First-principles data

At the DFT-LDA level, Sr2HfFeO6 [Fm-3m, cubic] shows a density of states within about 0.2 eV of the Fermi level of 0.374 states/eV per atom, a spin polarisation near the Fermi level of -100 % and a largest spin moment on one atom of 1.562 μB. According to HSE06@PBE, SrAg4BaO4 [C2] has a calculated smallest direct gap of 2.675 eV. According to DFT-LDA, AlBAs2 [R3m, rhombohedral] (uniaxially strained by +1.5% along [0001]) has a lattice constant a of 3.644 Å, a lattice constant c of 18.78 Å, a density of 4.330 g/cm³, a mean distance to the nearest neighbour of 2.175 Å, a shortest distance from As to its first shell of neighbours of 2.074 Å and a longest distance from As to its first shell of neighbours of 2.482 Å. At the DFT (PBE) level, TiSiO4 [Cmmm, orthorhombic] (remark: doubtful) shows a mean electronic relative permittivity of 5.751 and a long-wavelength refractive index (mean over directions) of 2.398. According to optB88-vdW, ordered GeS0.5Te0.5 [P4/mmm, tetragonal] has a volume of 24.9 Å³ per atom. At the r2SCAN meta-GGA level, CoVAsP [P3m1, trigonal] (at a pressure of 1.5 GPa) shows a calculated band gap of 0.00 eV. According to optB88-vdW, Sn2Ge2SSe3 [Pm, monoclinic] has an electron effective mass of 0.30 electron masses. At the GFN1-xTB (tight binding) level, a nanosheet of ordered W0.5Mo0.5S2 (uniaxial ε = -0.75% along the shortest lattice translation) shows an electron effective mass of 0.50 electron masses. According to DFT (PBEsol), rocksalt ZrN has an elastic constant C44 of 122.4 GPa, a Poisson's ratio (Hill average) of 0.255, a longitudinal speed of sound in a polycrystal of 8.125 km/s, a transverse speed of sound in a polycrystal of 4.660 km/s and an elastic Debye temperature of 675.0 K. Measurements on it find a C44 of 138 GPa (rock salt), a Poisson's ratio of 0.25 and a Debye temperature of 515 K (B1, calorimetric, computed per mole of metal atoms only, low-temperature specific heat). According to r2SCAN meta-GGA, In3GaSe4 [I-42m] (+0.75% uniaxial strain along [001]) has a mean transverse strain of -0.205 %. According to PET-OMat-S (machine-learned potential), Hf3ZrTi4Si8 [Pm] has a formation energy of -0.79 eV per atom. At the DFT (PBE) level, TaNbO5 [Pm, monoclinic] (remark: doubtful: it includes the strain energy of another functional's geometry) shows a formation energy of -2.67 eV per atom. At the SevenNet-0 (machine-learned potential) level, Zr3TiSi4 [Pm] shows a formation energy of -0.89 eV per atom. According to DFT-LDA, skutterudite RhSb3 has a calculated band gap of 0.00 eV. At the rev-vdW-DF2 level, SbSCl [Pnma, orthorhombic] shows an electron effective mass of 0.71 electron masses. At the DFT (PBE) level, PdNiGe2 [Pmn2_1, orthorhombic] shows a density of states within about 0.2 eV of the Fermi level of 0.272 states/eV per atom. According to PET-OMat-S+D3(BJ) (machine-learned potential), ZrSiC2 [P3m1, trigonal] has a lowest optical phonon at the zone centre (negative if imaginary) of 37.01 cm⁻¹. At the DFT (PBEsol) level, LiAsO3 [R-3c, rhombohedral] shows an electron effective mass of 0.41 electron masses. According to rSCAN, MnNiZnSn [P4mm, tetragonal] has a magnetic moment of 0.92 μB per atom. According to Stillinger-Weber (force field), ordered CdSe0.5Te0.5 [R3m, rhombohedral] has a shear modulus (Hill average) of 24.30 GPa, a Young's modulus (Hill average) of 62.26 GPa, an elastic constant C11 of 81.61 GPa, an elastic constant C12 of 31.44 GPa, an elastic constant C13 of 28.70 GPa and an elastic constant C33 of 86.11 GPa. According to HSE06@PBE, gamma-GaSe [R3m, rhombohedral] ((0001)-plane biaxial strain: -0.8%) (remark: doubtful: the step to a band edge, which was taken from another method's bands, may not hold here) has a calculated smallest direct gap of 1.614 eV. Measurements on unstrained GaSe (R3m) find a band gap of 2.1 eV (Photoluminescence). At the r2SCAN meta-GGA level, ordered In0.25Ga0.75Sb [Pm, monoclinic] (-4.5% strain along the [001] axis, no transverse cell relaxation) shows a calculated band gap of 0.00 eV. When unstrained In0.25Ga0.75Sb (alloy, F-43m) is measured, the band gap is 0.5 eV (polycrystal, 300 K, electrical and optical). According to optB88-vdW, Zn3SSe2 [I-4m2] has a volume of 22.8 Å³ per atom. At the SevenNet-l3i5 (machine-learned potential) level, ordered Mg3Sb1.5As0.5 [R-3m, rhombohedral] shows a volume of 28.5 Å³ per atom.